Computed values

crystal & symmetry & case & experiment & functional & remark & result \\
\hline
MnReGe$_{2}$ & P2$_{1}$ & - & - & GGA-PBEsol & - & net magnetization 0.45 Bohr magnetons per atom \\
Ag2CO3 & P21/m & (001) surface, 9.8 Å film & - & GGA-PBEsol & - & surface energy σ 0.34 J/m^2 \\
Mg3AsSb & Pmm2 & - & - & GGA-PBEsol & - & B$_{0}$ 43 GPa \\
Al2InGaP4 & Pm & - & - & r²SCAN & - & average distance between In and its 4 nearest neighbours 2.518 Å; average distance between Al and its 4 nearest neighbours 2.376 Å \\
shandite-type Co$_{3}$Sn$_{2}$S$_{2}$ & - & bismuth incorporated on the tin sublattice (BiSn) (8-fold site), 1 out of 8 & - & GGA-PBEsol & - & lattice parameter a 5.329 Å; c lattice constant 12.96 Å; mean dopant–neighbour distance over the 8 closest atoms 2.752 Å; lattice volume change on a per-atom basis 1.277 % \\
MgGeO$_{3}$ ilmenite & - & (0001) facet, 18.3 Å thick film & - & GGA-PBEsol & - & electron affinity 2.02 eV \\
InGaN$_{2}$ & - & (11$\bar{2}$0)-oriented slab, about 8 Å thick, orientation given in the ordered crystal's axes, with antimony in place of the outermost indium & - & PBE0@PBE & - & calculated direct band gap 2.952 eV \\
antifluorite Li$_{2}$O & - & - & electronic permittivity 2.68 (infrared reflectivity) & GGA-PBEsol & - & direction-averaged optical dielectric constant 2.945 \\
ScSb3Te6 & Cm & neutral Te vacancy (site 3 of 6), 30-atom cell & - & PBE+D3(BJ) & - & total magnetic moment per cell 0.001 μB; largest single-site spin moment (m$_{max}$) 0.000 μB \\
NbMo$_{2}$ & Fmmm & (010) facet, 6.8 Å thick film & - & GGA-PBEsol & - & DOS within ~0.2 eV of E$_{F}$ 1.052 states/eV per atom \\
1T-HfSe2 & P-3m1 & sheet, 3 layers & - & r2SCAN+rVV10 & - & E$_{vac}$ − E$_{VBM}$ 5.79 eV \\
MoSSe & P-6m2 & - & - & rev-vdW-DF2 & - & lattice parameter a 3.232 Å; c lattice constant 12.68 Å \\
W3Pd2GeSi3 & Fmm2 & - & - & TPSS & doubtful: it includes the strain energy of another functional's geometry & ΔE$_{f}$ 0.07 eV/atom \\
TiSnSi$_{2}$O$_{8}$ & P3m1 & - & - & rigid-ion Morse (force field) & - & max. Γ phonon freq. (computed cell) 1072 cm⁻¹ \\
GeSi$_{5}$N$_{8}$ & Pm & aluminum incorporated on the silicon sublattice (AlSi) (site 4 of 5), x_Al = 20% & - & PBE+D2 & doubtful & total magnetic moment per cell 0.324 μB; largest single-site spin moment (m$_{max}$) 0.136 μB \\
Ge$_{2}$SSe & - & neutral sulfur-on-selenium antisite (SSe) in a sheet, 36 atoms/cell & - & GGA-PBEsol & - & electron affinity 3.38 eV \\